Computed values

Formula, Space group, System, experiment, Method, Result
cubic perovskite potassium tantalate, -, -, "volume 12.69 Å³/atom (298 K, diffraction)", GGA-PBEsol, cell volume per atom 12.7 Å³/atom
Ir2MnGa, P4/mmm, on the lattice of Ir2ZnGa, -, LDA (VWN), net magnetic moment μ 1.04 μ_B/atom